wurtzite AlN [P6_3mc] / RPBE / G (polycrystalline average): 118 GPa / Young's modulus (isotropic average): 293 GPa / Poisson coefficient ν in the isotropic approximation: 0.237 / single-crystal elastic constant C11: 362 GPa / single-crystal elastic constant C12: 120 GPa / single-crystal elastic constant C13: 91.9 GPa; vs experimental value: shear modulus = 131 GPa, Young's modulus = 320 GPa (ceramic), Poisson's ratio = 0.25 (ceramic, 298 K), C11 = 410 GPa, C12 = 149 GPa (wurtzite, 298 K), C13 = 99 GPa (wurtzite, 298 K)
EuB6 [Pm-3m] / BLYP / G (polycrystalline average): 105 GPa / Young's modulus (isotropic average): 253 GPa / Poisson coefficient ν in the isotropic approximation: 0.209 / single-crystal elastic constant C11: 413 GPa / single-crystal elastic constant C12: 11.3 GPa / single-crystal elastic constant C13: 11.3 GPa; vs experimental value: C11 = 415 GPa (single crystal, 200 K, ultrasonic), C12 = 42 GPa (single crystal, 200 K, ultrasonic)
C16 Zr2Ni / optB88-vdW / G (polycrystalline average): 19.2 GPa / Young's modulus (isotropic average): 54.9 GPa / Poisson coefficient ν in the isotropic approximation: 0.426 / single-crystal elastic constant C11: 166 GPa / single-crystal elastic constant C12: 126 GPa / single-crystal elastic constant C13: 93.3 GPa; vs experimental value: C11 = 154.77 GPa (single crystal, 293 K), C12 = 128.2 GPa (single crystal, 293 K), C13 = 85.7 GPa (single crystal, 293 K); Zr2Ni (I4/mcm): Young's modulus = 76.82 GPa (polycrystal, film, nanoindentation)
skutterudite CoAs3 [Im-3] / r²SCAN+D4 / G (polycrystalline average): 99.2 GPa / Young's modulus (isotropic average): 237 GPa / Poisson coefficient ν in the isotropic approximation: 0.192 / single-crystal elastic constant C11: 279 GPa / single-crystal elastic constant C12: 52.5 GPa / single-crystal elastic constant C13: 52.5 GPa
CaWO4 [I41/a] / r²SCAN0 / G (polycrystalline average): 40.2 GPa / Young's modulus (isotropic average): 104 GPa / Poisson coefficient ν in the isotropic approximation: 0.299 / single-crystal elastic constant C11: 158 GPa / single-crystal elastic constant C12: 68.3 GPa / single-crystal elastic constant C13: 48.1 GPa; vs experimental value: shear modulus = 37.4 GPa (scheelite, single crystal, 298 K, isotropic average), Young's modulus = 96 GPa, Poisson's ratio = 0.293 (tetragonal, 295 K, Hill average of single-crystal elastic constants), C11 = 143.9 GPa (300 K, ultrasound velocities), C12 = 65.9 GPa (4.2 K, ultrasound velocities), C13 = 56.2 GPa (at 300 K)
chalcopyrite-type ZnSiP2 / HSE06 hybrid DFT / G (polycrystalline average): 57.8 GPa / Young's modulus (isotropic average): 143 GPa / Poisson coefficient ν in the isotropic approximation: 0.241 / single-crystal elastic constant C11: 147 GPa / single-crystal elastic constant C12: 61.0 GPa / single-crystal elastic constant C13: 67.4 GPa
BN [F-43m] / DFT-LDA / G (polycrystalline average): 404 GPa / Young's modulus (isotropic average): 908 GPa / Poisson coefficient ν in the isotropic approximation: 0.124 / single-crystal elastic constant C11: 824 GPa / single-crystal elastic constant C12: 192 GPa / single-crystal elastic constant C13: 192 GPa; vs experimental value: shear modulus = 405 GPa (cubic (c-BN)), Young's modulus = 847 GPa (cubic), Poisson's ratio = 0.12 (cubic, polycrystal, 298 K), C11 = 820 GPa (cubic, 298 K), C12 = 190 GPa
BaMgF4 [Cmc2_1] / optB88-vdW / G (polycrystalline average): 32.3 GPa / Young's modulus (isotropic average): 82.2 GPa / Poisson coefficient ν in the isotropic approximation: 0.271 / single-crystal elastic constant C11: 136 GPa / single-crystal elastic constant C12: 35.6 GPa / single-crystal elastic constant C13: 64.9 GPa; vs experimental value: shear modulus = 33.18 GPa (orthorhombic, 293 K, Hill average of single-crystal constants, ultrasonic pulse), Poisson's ratio = 0.269 (orthorhombic, 293 K, Hill average of measured single-crystal constants, ultrasonic pulse)